formula & symmetry & system & method & remark & volume [Å³ per atom] & measured \\
\hline
Nb2SnReSe8 & #8 & +0.75% uniaxial deformation along [010] & r2SCAN+rVV10 & - & 22.8 & - \\
CaIrO3 & #182 & - & mBEEF & - & 13.8 & CaIrO3 (Cmcm): volume = 11.34 Å³/atom (diffraction) \\
MnCo2Ga3 & #123 & - & HISS & doubtful & 14.4 & - \\
C2H8MgN2O4S2 & #14 & 8 GPa & HSE06+D3 & - & 9.2 & C2H8MgN2O4S2 (P21/c) at ambient pressure: volume = 12.83 Å³/atom (diffraction) \\
Co4PdCu & #174 & +1.6% uniaxial deformation along [11-20] & EAM (force field) & - & 12.0 & - \\
Mn3STe2 & Imm2 & - & r2SCAN & not the ground state & 28.7 & - \\
C4H4TlI3N2 & #2 & -0.75% uniaxial deformation along [010] & HSE06+D3(BJ) & - & 19.9 & - \\
β-Al2TiO5 & #63 & - & rigid-ion Morse (force field) & doubtful: it relaxed to a cell whose proportions differ from the given one's by over 8% & 10.2 & - \\